First-principles data

compound, space group, system, observed, method, remark, result
zinc-blende CdS, "F-43m, cubic", -, "CdS (P63mc): shear modulus = 15 GPa, Young's modulus = 45 GPa", PBE, -, shear modulus (Hill average) 17.35 GPa; Young's modulus (Hill average) 46.99 GPa; elastic constant C11 66.84 GPa; elastic constant C12 47.38 GPa; elastic constant C44 25.54 GPa
KAlHf₂O₆, "Amm2, orthorhombic", -, -, SevenNet-0 (machine-learned potential), -, lowest optical phonon at the zone centre (negative if imaginary) -51.19 cm⁻¹
SnSSe, "P-3m1, trigonal", +0.5% equibiaxial strain in (0001), -, LDA, doubtful, hole mass (harmonic mean over directions) 0.538 m_e
TiZr2Ta5Si4, Cmm2, -3% uniaxial strain along [010], -, LDA, -, "density of states within about 0.4 eV of the Fermi level 0.572 states/eV per atom; uniaxial stress, positive in tension -9.814 GPa"
KLaSn2O6, P4/mmm, -, -, PBE0@PBE, -, calculated band gap 3.9 eV
Cr3Si-type Nb₃Sb, -, -, "a = 5.264 Å (β-W), density = 9.126 g/cm³ (β-W)", PBEsol, -, lattice constant a 5.235 Å; density 9.272 g/cm³; mean distance to the nearest neighbour 2.695 Å; shortest distance from Nb to its first shell of neighbours 2.617 Å; longest distance from Nb to its first shell of neighbours 3.206 Å
tetragonal SrTiO3, I4/mcm, -, "band gap = 3.25 eV (perovskite, single crystal, 8 K, time-gated photoluminescence)", r2SCAN, -, calculated band gap 2.3 eV
PtCaO₂, "R-3m, rhombohedral", -, -, PET-MAD-S 1.6 (machine-learned potential), -, volume 15 Å³/atom